Compound  Space group  System  measured  Theory  Cell volume per atom [Å^3/atom]
ZrTa3C4  #65  -  -  LAK  11.8
CsBrF  I4/mmm  -  -  DFT (r2SCAN)  30.9
MgVPO2F8  #8  -  -  PET-OMat-S+D3(BJ) (machine-learned potential)  14.0
Ba4BiAsO8  Cmmm  -  -  DFT (PBEsol)  16.4
Ti2SiC  #123  +0.5% axial strain in the [100] direction  -  DFT (PBEsol)  13.0
MgLaSn  #139  -  -  hybrid DFT (HSE06)  28.8
Sc3GaN4  #47  (010) in-plane biaxial strain of +0.8%  -  DFT (PBEsol)  10.9
Ta5NbN10  Amm2  -  -  PET-OMat-S (machine-learned potential)  13.1
LiPbF3  R3m  -  -  DFT (r2SCAN)  12.0
Hf2GaN  P63/mmc  -  -  PET-OMAD-S (machine-learned potential)  15.2
Sr6SnGeO2  #225  -  -  MS-PBEl  27.5
Pd2Ni4AgAuSn4  #71  -  -  MACE-MPA-0 (machine-learned potential)  18.3
MnSn2  #140  -  volume 20.13 Å³/atom (diffraction)  hybrid DFT (HSE06)  22.7
Tl2HgSiSe4  #121  -  -  AM05  27.0
TaMo4W  #38  -  -  DFT (PBEsol)  15.7
MgLuNO  #51  -  -  r2SCAN-L  13.6
SiGe7  P-4m2  at 8 GPa  -  GFN1-xTB (tight binding)  22.0
HgMg4Se2Te3  #160  -  -  DFT (PBEsol)  30.7
rock-salt BaO  Fm-3m  -  -  DFT-LDA  20.3
zinc-blende GaAs  -  -  volume 22.59 Å³/atom (diffraction)  PET-OMat-S (machine-learned potential)  23.8
BaSrZn4  #44  -  -  DFT (PBEsol)  23.6
Zr2S  #194  -  -  r2SCAN-L  20.4
HfMo2Si6  #21  -  -  HSEsol  13.8
Pb5Se4Te  #166  (0001) in-plane biaxial strain of +2%  -  DFT (PBEsol)  29.9
rock-salt NbC  Fm-3m  +2.25% uniaxial strain along [111]  unstrained NbC (Fm-3m): volume 11.16 Å³/atom (diffraction)  BEEF-vdW  11.4
Mg2Sn2Se3Te  Cm  -  -  DFT (r2SCAN)  25.8
Zr4Sc2C3  C2/m  -  -  DFT-LDA  16.4
ZnSc3Ru2  #123  -  -  AM05  16.7
Ba3LaO4  #12  -  -  WC  19.5
In2GaAlAs4  #156  -  -  TM  25.2
Al3P2As  P-4m2  -  -  DFT (PBEsol)  21.3
Pt5IrGe2Si  Amm2  -  -  DFT (r2SCAN)  15.3